Computed values

According to rVV10, SrIn₂I₄ in C2/m, no. 12 ((010) biaxial strain, ε_∥ = -2.4%, ε_⊥ = 0) has an energy relative to the unstrained cell of 5.041 meV/atom and a mean in-plane stress, positive in tension of -0.867 GPa.
According to rVV10, Pt₂Se₂ClF₃ in P1, no. 1 has a formation energy of -0.9 eV/atom.
At the optB86b-vdW level, Na2Ca2AsP in P-4m2 shows an energy of mixing from NaCaP and NaCaAs in the F-43m structure of 2.135 meV/atom.
At the PBEsol+DMFT level, quaternary Heusler MnCoNiSn shows a largest lasting moment of a d shell in the paramagnet of 3.611 μB and a largest instantaneous moment of a d shell of 3.747 μB.
At the HSE06+BSE level, SrSnO3 in R-3 shows a binding energy of the lowest direct exciton of 0.633 eV and a refractive index at 589 nm with excitons of 1.943.
At the GGA-PBEsol level, Hf2Ta3VC6 in P-3m1 shows a volume of 11 Å³/atom.
At the r²SCAN+SOC level, Ti4TaV3C4 in R3m shows a density of states within about 0.4 eV of the Fermi level of 0.747 states/eV per atom.
At the r²SCAN level, Pb₂MgSn₂S₅ in R3̄m, no. 166 (at the lattice parameters of Pb₂CdSn₂S₅) shows a mean distance to the nearest neighbour of 2.874 Å and a mean distance from the Mg site to its 6 nearest neighbours of 2.742 Å.
At the N12 level, rock salt CdS in Fm3̄m, no. 225 (+1% strain along the [110] axis, no transverse cell relaxation) shows an energy relative to the unstrained cell of 0.405 meV/atom and a uniaxial stress, positive in tension of 1.215 GPa.
At the DD-r²SCANH level, 2H-ScCuO2 in P63/mmc (+2% uniaxial strain along [0001], other dimensions held) shows a calculated band gap of 4.1 eV. Experimentally, unstrained ScCuO2 (phase not stated) has an optical gap of 3.3 eV.
At the GGA-PBEsol level, Ir₆Cd₃Al₂Ga in Cmmm, no. 65 shows a calculated band gap of 0.0 eV.
According to EAM (force field), MgPt6Pd in Fm-3m has a volume of 15 Å³/atom.
At the r²SCAN+D3(BJ) level, CuSnS₃ in R3̄, no. 148 (remark: without LO-TO splitting) shows a highest zone-center phonon frequency of 352 cm-1.
According to HSEsol, In₂Ga₅Sb₇ in R3m, no. 160 has a calculated smallest direct gap of 0.419 eV.
At the HSE level, Zr3Te in Pm-3n (remark: doubtful: it includes the strain energy of another functional's geometry) shows a formation energy of -0.4 eV/atom.
At the GGA-PBEsol level, Pt2SiGe in Pmc21 shows a density of states within about 0.4 eV of the Fermi level of 0.251 states/eV per atom, a shear modulus (Hill average) of 64.09 GPa, a Young's modulus (Hill average) of 171.6 GPa, a highest zone-centre vibration of the computed cell of 382.6 cm⁻¹, an energy of mixing from PtSi and PtGe in the Pnma structure of 14.23 meV/atom and a Poisson's ratio (Hill average) of 0.339.
At the r²SCAN0 level, KCu2VO4 in I-42m shows a volume of 13 Å³/atom.
According to r²SCAN, Sn₃Pb₂Si₃ in P3m1, no. 156 (remark: without LO-TO splitting) has a highest zone-center phonon frequency of 327 cm-1.
According to r²SCAN, Cd₅HgS₄Te₂ in P1, no. 1 (remark: doubtful) has a hole mass (harmonic mean over directions) of 0.238 m_e.
At the GGA-PBEsol level, GaAlBP₃ in Imm2, no. 44 shows a calculated band gap of 0.6 eV.
At the r²SCAN level, SrTiF₆ in Fm3̄m, no. 225 (remark: doubtful) shows a mean electron effective mass of 5.62 m_e.
At the SOGGA level, CdZrZnSn in Pmmm shows a density of states within about 0.2 eV of the Fermi level of 0.335 states/eV per atom and a mean Fermi velocity of 6.901 10⁵ m/s.
At the HSE level, Zn₂HgPI₃ in Pm, no. 6 shows a volume of 34 Å³/atom.
According to r²SCAN+D3(BJ), K₂TeO₄ in I4/mmm, no. 139 has a formation energy of -1.6 eV/atom.
According to HSE, Zr2VC3 in Immm (on the lattice of Zr2TiC3) has a density of states within about 0.2 eV of the Fermi level of 0.276 states/eV per atom.
According to rSCAN, FeCo2Ga in Fm-3m (-0.75% uniaxial strain along [111]) has a net magnetic moment of 1.3 μB/atom. In the lab, unstrained FeCo2Ga (Fm-3m) shows a saturation moment per atom of 1.29 μB (at 4.2 or 5 K).
According to DD-RSH-CAM, Ba₅Sb₂OTe in P4/mmm, no. 123 has a calculated smallest direct gap of 1.262 eV.
According to HSE, Ir2Ni in P-3m1 (+1% uniaxial strain along [11-20]) has a density of states within about 0.2 eV of the Fermi level of 0.513 states/eV per atom, a spin polarisation near the Fermi level of 9.63 %, a largest spin moment on one atom of 1.262 μB, an energy relative to the unstrained cell of 1.962 meV/atom and a uniaxial stress, positive in tension of 4.638 GPa.
According to AM05, Sr₂CuZn in R3m, no. 160 (+3.6% uniaxial deformation along [112̄0]) (remark: doubtful) has a density of states within about 0.2 eV of the Fermi level of 0.614 states/eV per atom, a mean Fermi velocity of 5.322 10⁵ m/s, an energy relative to the unstrained cell of -2.553 meV/atom and a uniaxial stress, positive in tension of 0.541 GPa.
According to r²SCAN+rVV10, Mg₂CuInSe₄ in Cm, no. 8 has a volume of 25 Å³/atom.
At the vdW-DF2 level, InVO₄ in F4̄3m, no. 216 (remark: without LO-TO splitting) shows a highest zone-center phonon frequency of 925 cm-1. In the lab, InVO4 (Cmcm) shows a highest zone-centre phonon of 918 cm⁻¹ (Raman).
According to PET-OMat-S+D3(BJ) (machine-learned potential), SbAsSSe2 in C2/m has a formation energy of -0.2 eV/atom.